1. BaAg₂AlSe₄ (I4̄2m, No. 121): r²SCAN volume 26.0 Å³ per atom
2. Al₃S₂ (R3̄m, No. 166): GGA-PBEsol volume 16.8 Å³ per atom
3. FeMn₂TiO₆ (R3, No. 146): PET-OMat-S (machine-learned potential) volume 10.8 Å³ per atom
4. MgCePd₂P₂ (P3̄m1, No. 164): N12 volume 16.4 Å³ per atom
5. silver aluminum ditelluride (I4̄2d, No. 122): HSE06 volume 30.8 Å³ per atom; vs experimental value: volume 29.31 Å³/atom (diffraction)
6. Lu₄FeZn₃ (P4/mmm, No. 123): PET-OMat-S (machine-learned potential) volume 20.3 Å³ per atom
7. Al2ZnSnN4 (Pm): r²SCAN volume 11.9 Å³ per atom
8. Rb2KAu3Bi2 (R-3m): r²SCAN volume 33.8 Å³ per atom
9. scandium sesquitelluride (R3̄c, No. 167): MACE-MPA-0 (machine-learned potential) volume 30.5 Å³ per atom; vs experimental value: Sc2Te3 (Fddd): volume 29.41 Å³/atom (298 K, diffraction)
10. Co₅CuAl₄ (P4/mmm, No. 123), P = 10 GPa: r²SCAN volume 10.7 Å³ per atom
11. TaW₄Cr₄ (I4/mmm, No. 139), +2% (001) biaxial strain: GGA-PBEsol volume 14.3 Å³ per atom
12. Sr₃TiSiO₇ (I4mm, No. 107): GGA-PBEsol volume 11.9 Å³ per atom